| formula | symmetry | case | functional | remark | result | observed |
|---|---|---|---|---|---|---|
| Ni₂CuIn₃ | P3̄m1 | - | r2SCAN meta-GGA | without LO-TO splitting | highest-frequency Γ mode without LO–TO splitting 179 cm⁻¹ | - |
| TiAgB | Cmcm | (100) plane strained biaxially by +2.4%, remaining dimensions unchanged | r2SCAN meta-GGA | without LO-TO splitting | highest-frequency Γ mode without LO–TO splitting 775 cm⁻¹ | - |
| Ca₂Al₂Se₅ | P3̄m1 | - | rVV10 | - | wavenumber of the lowest-lying optical phonon at the Brillouin zone centre (negative if imaginary) 37.18 cm⁻¹ | - |
| MnNi | Pmma | at the lattice parameters of MnPt | HSE06 hybrid DFT | - | magnetic moment per atom 0.03 μB/atom | - |
| TiAgAl2 | P4/mmm | - | r2SCAN meta-GGA | - | elastic stiffness coefficient c13 101.0 GPa; elastic stiffness coefficient c33 137.3 GPa; elastic stiffness coefficient c44 82.55 GPa; Poisson's ratio ν_H in the Hill approximation 0.296; polycrystalline longitudinal sound velocity 5.930 km s⁻¹; polycrystalline shear wave velocity 3.192 km s⁻¹ | - |
| K₂S₂O₅ | P2₁/m | - | SCAN0 | - | theoretical E_g 5.86 eV | - |
| alpha-LiAlO₂ | R3̄m | - | PET-MAD-S 1.6 (machine-learned potential) | - | average κ_L at 300 K 24.81 W/m-K; phonon thermal conductivity κ_ph in the plane normal to c at 300 K 31.62 W/m-K; κ_L,c(300 K) 11.20 W/m-K; average lattice thermal conductivity of the isotopically pure crystal at 300 K 25.95 W/m-K | LiAlO2 (P41212): thermal conductivity 13.5 W/(m K) (300 K, experimental value quoted from Ortiz et al.) |
| CdHg3Te4 | Amm2 | +5.4% shear strain between [001] and [100] | r2SCAN meta-GGA | - | wavenumber of the lowest-lying optical phonon at the Brillouin zone centre (negative if imaginary) 16.30 cm⁻¹ | - |
| Ni₃In₂Se₂ shandite | - | - | DFT-LDA | - | average volume per atom 16.1 Å^3/atom | - |
| MgYAuGa | F4̄3m | - | PET-OMat-S (machine-learned potential) | without LO-TO splitting | highest-frequency Γ mode without LO–TO splitting 197 cm⁻¹ | - |
| BaMgCu₂ | R3̄m | at the lattice parameters of BaMgAu₂ | HSE06 hybrid DFT | without LO-TO splitting | highest-frequency Γ mode without LO–TO splitting 225 cm⁻¹ | - |
| La₂GaAl₂Ge | P6̄m2 | -0.5% equibiaxial strain in (0001) | r2SCAN meta-GGA | - | density of states within about 0.2 eV of the Fermi energy 0.403 states/eV per atom; E_strained − E_unstrained 0.704 meV/atom; direction-averaged in-plane stress σ_ip (positive for tension) -0.903 GPa | - |
| KLaSTe | R3m | - | r2SCAN meta-GGA | - | ΔE_f -1.96 eV atom⁻¹ | - |
| α-TiCu₄ | - | - | HSE06 hybrid DFT | - | ΔE_f -0.04 eV atom⁻¹ | TiCu4 (Pnma): formation enthalpy -27.65 kJ/mol (calorimetry) |
| CaSc₂O₄ | Fd3̄m | - | DFT (PBEsol) | - | average volume per atom 13.1 Å^3/atom | CaSc2O4 (Pnma): volume 11.80 Å³/atom (diffraction) |
| SrLiBi | P-6m2 | - | rMS-RPBEl | - | theoretical E_g (direct) 0.591 eV | - |
| AuSnAs | R3m | - | PET-OMat-S (machine-learned potential) | - | Voigt–Reuss–Hill shear modulus 17.07 GPa; Young's modulus (Voigt–Reuss–Hill average) 44.71 GPa; elastic stiffness coefficient c11 49.19 GPa; elastic stiffness coefficient c12 14.05 GPa; elastic stiffness coefficient c13 27.96 GPa; elastic stiffness coefficient c33 182.7 GPa | - |
| Sc₂AlSiGe | Imm2 | - | optPBE-vdW | - | average volume per atom 18.3 Å^3/atom | - |
| In₃GaSe₂S₂ | Cm | under 6 GPa | rVV10 | - | theoretical E_g (direct) 0.636 eV | - |
| defect chalcopyrite CdIn2Te4 | I-4 | at 2 GPa | PBEsol+D3 | - | theoretical E_g 0.85 eV | CdIn2Te4 (I-4) at ambient pressure: band gap 1.15 eV (indirect) |
| PbSi₃CGe₃ | Amm2 | - | HSE06 hybrid DFT | - | ΔE_f 0.53 eV atom⁻¹ | - |
| TiW₆ | R3̄m | - | MACE-MPA-0 (machine-learned potential) | - | wavenumber of the lowest-lying optical phonon at the Brillouin zone centre (negative if imaginary) 133.5 cm⁻¹ | - |
| Ba₂HFCl₂ | P4̄m2 | - | r2SCAN meta-GGA | - | average electron effective mass 0.59 m_e | - |
| Cu₂HgGeSe₂Te₂ | Fmm2 | -0.8% equibiaxial strain in (010) | PET-OMAD-S (machine-learned potential) | without LO-TO splitting | highest-frequency Γ mode without LO–TO splitting 239 cm⁻¹ | - |
| Cs2CdS2 | Ibam | - | r2SCAN50 | - | theoretical E_g 5.74 eV | - |
| HfRh₂Ga | I4/mmm | - | PBEsol+SOC | - | density of states within about 0.2 eV of the Fermi energy 0.272 states/eV per atom; average Fermi velocity 6.798 10⁵ m/s | - |
| KNaZnS2 | C2/c | - | DFT (PBEsol) | - | average volume per atom 24.2 Å^3/atom | - |
| NbCu2 | I4/mmm | - | DFT (PBEsol) | - | elastic stiffness coefficient c13 149.9 GPa; elastic stiffness coefficient c33 218.8 GPa; elastic stiffness coefficient c44 111.9 GPa; Poisson's ratio ν_H in the Hill approximation 0.344; polycrystalline longitudinal sound velocity 5.310 km s⁻¹; polycrystalline shear wave velocity 2.589 km s⁻¹ | - |
| Mg₃Zn₂Ag₃ | P6̄2m | - | DFT (PBEsol) | - | average volume per atom 17.4 Å^3/atom | - |
| Sr2SCl2 | P-3m1 | - | rVV10 | doubtful: it relaxed to a cell whose proportions differ from the given one's by over 8% | elastic stiffness coefficient c13 30.27 GPa; elastic stiffness coefficient c33 25.90 GPa; elastic stiffness coefficient c44 26.04 GPa; Poisson's ratio ν_H in the Hill approximation 0.308 | - |
| Ga₃BP₄ | P4̄m2 | +1.5% equibiaxial strain in (001) | DFT-LDA | without LO-TO splitting | highest-frequency Γ mode without LO–TO splitting 626 cm⁻¹ | - |
| CsNa4CuO2Se | P4/mmm | - | r2SCAN meta-GGA | - | ΔE_f -1.14 eV atom⁻¹ | - |